[r2SCAN meta-GGA] PdAuSn6Bi2 in P2, monoclinic (remark: doubtful): DOS near EF (about ±0.2 eV) = 0.353 states/eV per atom
[DFT-LDA] Mg2Zn2SiGeS8 in C2/m, monoclinic (remark: doubtful: it includes the strain energy of another functional's geometry): formation enthalpy = -0.80 eV atom⁻¹
[RPBE+D3+SOC] InGaAlP3 in P3m1, trigonal: CBM effective mass = 0.13 m0
[r2SCAN meta-GGA] HfMo2 in Fd-3m, neutral Mo-on-Hf antisite, 24-atom cell: DOS near EF (about ±0.4 eV) = 0.587 states/eV per atom
[r2SCAN meta-GGA] layered LiNbO2: computed largest Eg near the Fermi energy = 1.835 eV, computed energy of the lowest unoccupied state relative to the highest occupied state = 1.835 eV
[GGA-PBEsol] rock-salt NbC in Fm-3m, cubic, (001) face, film thickness 17.9 Å: DOS near EF (about ±0.2 eV) = 0.391 states/eV per atom
[GGA-PBEsol] MgHfAs2 in I-42d, tetragonal: CBM effective mass = 0.81 m0
[GGA-PBEsol] hcp Co in P63/mmc, hexagonal, (10-10) face, film thickness 10.8 Å (remark: doubtful: it includes the strain energy of another functional's geometry): surface energy per unit area = 3.35 J/m2; vs measured: Co (β (HCP), P63/mmc): mean surface energy 2.1 J/m²
[GGA-PBE] VMoN2 in P63/mmc, hexagonal: DOS near EF (about ±0.4 eV) = 0.412 states/eV per atom
[DFT-LDA] HfZrN2Cl2 in R3m, rhombohedral, neutral V_Zr, calculated in a cell of 24 atoms: total magnetization of the cell = 1.996 Bohr magnetons, largest atomic spin magnetic moment = 0.431 Bohr magnetons
[PBE+D3(BJ)] WMo3S8 in P1, triclinic, Sc_Mo (site 2 of 3), on 1 of 12 sublattice sites: a = 3.184 Å, unit-cell parameter b = 5.515 Å, c-axis lattice parameter = 12.01 Å, average distance from the dopant site to its 6 nearest neighbors = 2.494 Å, relative variation of the volume per atom = 0.604 %
[EAM (force field)] TaAg4W3 in Im-3m, cubic: volume = 16.8 Å³/atom
[revPBE+D3(BJ)] LiAg2Cd in Fm-3m, (110) surface, 4.7 Å film: vacuum work function = 3.64 eV
[r2SCAN meta-GGA] AlCu in P-6m2, hexagonal: formation enthalpy = -0.14 eV atom⁻¹; vs measured: AlCu (η2, C2/m): formation enthalpy -39.9 kJ/mol
[non-SCC DFTB (tight binding)] α-cristobalite SiO2 in P41212: volume = 13.5 Å³/atom; vs measured: volume 14.36 Å³/atom (301 K, diffraction)
[r2SCAN meta-GGA] In3Al2P5 in I-4m2, tetragonal, (100) face, film thickness 4.0 Å (remark: doubtful: it includes the strain energy of another functional's geometry): surface energy per unit area = 0.67 J/m2